Simulation summary

n = 2 Ruddlesden–Popper phase SrPr2Al2O7
functional: r²SCAN+rVV10
heat of formation: -3.56 eV per atom

Cs2SnI6 in No. 225
functional: r²SCAN+rVV10
mean atomic volume: 43.5 A^3/atom
experiment: volume = 43.67 Å³/atom (293 K, diffraction)

NdCu4P2 in No. 166
functional: r2SCAN meta-GGA
crystallographic density D_x: 7.35 g/cm³
energy above the lowest-energy combination of other phases: 32 meV per atom
density of states at the Fermi energy: 0.18 per eV per atom

RuRhZn6(111) surface in No. 225
functional: RPBE
E_ad of H using RPBE: -0.49 eV
E_ad of S using RPBE: -0.80 eV
hydrogen adsorption energy minus sulfur adsorption energy calculated with the RPBE functional: 0.31 eV

TlTaO3 in No. 99
functional: r²SCAN+rVV10
mean atomic volume: 13.3 A^3/atom

Nb2OsB2(212) surface in No. 128
functional: r2SCAN meta-GGA
workfunction: 4.34 eV

Cs2BaHf2O6 in No. 139
functional: r2SCAN meta-GGA
elastic shear modulus: 32 GPa
Young's modulus: 82 GPa

TlCo3S5 in No. 12
functional: r²SCAN+rVV10
bulk modulus B_0: 81 GPa

EuMgHg10Se4S8 in No. 1
functional: r²SCAN+rVV10
remark: the magnetic order is undecided
largest local moment: 6.69 μ_B
magnetization: 0.13 T
magnetic energy difference ΔE = E_other − E_FM (lowest-energy other order): 0.0 meV per magnetic atom

AgCuInGaS4(110) surface in No. 82
functional: r²SCAN+rVV10
remark: perhaps lowered by a distortion
surface energy: 0.93 J/m²

NaPb14GdS16 in No. 139
functional: r²SCAN+rVV10
mean atomic volume: 25.9 A^3/atom

TiVO4 in P42/m
functional: a learned potential, on slabs that it relaxed and DFT didn't
Wulff-averaged surface energy from slabs optimized by a machine learning interatomic potential without DFT relaxation: 0.64 J/m²
area fraction of the dominant facet family in the Wulff shape (MLIP-relaxed slabs, no DFT relaxation): 36 %
flatness of the equilibrium crystal shape from slabs relaxed with a machine-learning potential rather than DFT: 1
elongation of the Wulff polyhedron based on surface slabs relaxed by a machine-learned force field instead of DFT: 1.8
sphericity of the equilibrium crystal shape from slabs relaxed with a machine-learning potential rather than DFT: 0.89